Simulation summary

When a (100)-oriented surface of zinc tin nitride (ZnSnN2) (Pca2_1) (14.8 Å film) is calculated with PET-MAD-S 1.6 (machine-learned potential), the surface formation energy is 1.38 J/m2.
We ran DFT (LDA) on Cu3VSe3S (R3m) and found that its mean atomic volume is 19.6 Å³ per atom.
When rutile germania (100) (P4_2/mnm) (8.9 Å film) is calculated with hybrid DFT (HSE06), the theoretical bandgap energy is 3.70 eV. Measurements on bulk GeO2 (rutile, P42/mnm) find a band gap of 4.68 eV (10 K, optical absorption).
When a two-dimensional crystal of manganese phosphorus trisulfide (MnPS3) (C2/m) (1 layer) is calculated with optB88-vdW (remark: not the ground state), the workfunction is 5.39 eV. Experiment gives MnPS3 (layered MPS3 structure, C2/m) a work function of 5.45 eV (few layers, 13 layers, (001) face, ARPES secondary electron cutoff).
When rock salt zirconium nitride (001) (Fm-3m) (6.9 Å film) is calculated with DFT (LDA), the workfunction is 2.62 eV. When ZrN (Fm-3m) is measured, the work function is 3.9 eV.
We ran DFT (r2SCAN) on zinc blende SiGe and found that its theoretical bandgap energy is 0.78 eV. In the lab, Si0.5Ge0.5 (alloy, amorphous) shows an optical gap of 1.43 eV (film, hydrogenated a-Si,Ge:H, about 50 at.% Ge, magnetron sputtered, Tauc plot).
When InGaAlP3 (P3m1) is calculated with DFT-PBEsol, the theoretical maximum bandgap in the neighbourhood of the Fermi energy is 0.968 eV and the theoretical electronic gap between occupied and empty levels is 0.968 eV.
When a (311)-oriented surface of copper (Cu) (Fm-3m) (4.3 Å film) is calculated with DFT-PBEsol, the average nearest-neighbor distance is 2.424 Å, the geometric slab thickness excluding atomic radii is 2.930 Å and the closest atom–atom distance is 2.424 Å.
When a neutral Nb interstitial in Y2TaNbO8 (C2) (24-atom cell, from the pure elements) is calculated with SCAN (remark: doubtful: it includes the strain energy of another functional's geometry), the E_form is 3.45 eV.
When zinc blende indium nitride (110) (8.8 Å film) is calculated with DFT-PBE, the E_vac − E_CBM is 4.71 eV. Measurements on InN (P63mc) find an electron affinity of 5.8 eV.
When a two-dimensional crystal of WMoS4 (Pm) (1 layer) is calculated with PBE+D3(BJ), the average nearest-neighbor distance is 2.405 Å, the height difference Δz between the highest and lowest atoms is 3.143 Å, the lattice parameter a is 3.157 Å and the cell length b is 5.469 Å.
When A-lanthana (0001) (6.0 Å film) is calculated with DFT-PBEsol, the surface formation energy is 0.77 J/m2.
When Pb substituting for Ga in GaAl (Aem2) (1 in 16) is calculated with DFT-PBE, the DOS near E_F (about ±0.4 eV) is 0.277 states/eV per atom.
When C15 HfFe2 (Fd-3m) is calculated with DFT-PBE, the DOS near E_F (about ±0.4 eV) is 0.808 states/eV per atom, the spin polarisation of the electronic states near the Fermi level is -9.17 % and the highest spin moment of any atom is 1.875 μ_B.
We ran DFT-PBE on TaNb2CN2 (010) (Immm) (8.8 Å film) and found that its DOS near E_F (about ±0.2 eV) is 0.466 states/eV per atom.
When the (11-20) surface of Al2PSb (R3m) (6.2 Å film) is calculated with WC, the workfunction is 5.01 eV.
We ran DFT-PBEsol on wurtzite CdS (P63mc) and found that its mean atomic volume is 24.7 Å³ per atom. When it is measured, the volume is 25.12 Å³/atom (diffraction).
We ran PET-MAD-S 1.6 (machine-learned potential) on Zr substituting for Ta (site 1 of 3) in TiTa3C3 (R3m) (1 in 12) and found that its substitution energy is -0.24 eV.
We ran HSE06@PBE on a neutral Si-on-Zn antisite (site 2 of 2) in ZnSiO3 (Cm) (30-atom cell) and found that its theoretical maximum bandgap in the neighbourhood of the Fermi energy is 3.325 eV and its theoretical electronic gap between occupied and empty levels is 3.325 eV.
We ran hybrid DFT (HSE06) on bulk Janus 3R-MoSSe and found that its theoretical bandgap energy is 1.21 eV. When MoSSe (Janus 1H monolayer, P3m1) is measured, the optical gap is 1.75 eV (monolayer, 77 K, photoluminescence).
We ran PBE+D3(BJ) on a substitutional Cd impurity at the Al site (site 4 of 4) in Al4Se3S (P3m1) (1 in 16) and found that its substitution energy is 1.44 eV.
When the (110) surface of TiVSi4 (F222) (6.1 Å film) is calculated with DFT (LDA) (remark: doubtful: it includes the strain energy of another functional's geometry), the surface formation energy is 2.70 J/m2.
When a (11-20) thin film of HfSiC2 (about 10 Å thick (on the ordered crystal's own axes), with V for the outermost Hf) is calculated with DFT-PBEsol, the average nearest-neighbor distance is 1.912 Å, the height difference Δz between the highest and lowest atoms is 8.168 Å and the nearest-neighbour separation between a substitutional atom and the host film is 1.873 Å.
We ran PET-OMat-S (machine-learned potential) on CoPdGe2 (Pmn21) and found that its Hill-averaged shear modulus G_H is 51.82 GPa, its modulus of elasticity (Hill average) is 138.1 GPa, its Poisson's ratio (Voigt–Reuss–Hill average) is 0.333, its aggregate compressional wave velocity V_P is 4.891 km/s, its polycrystalline shear wave velocity is 2.450 km/s and its θ_D^el is 332.2 K.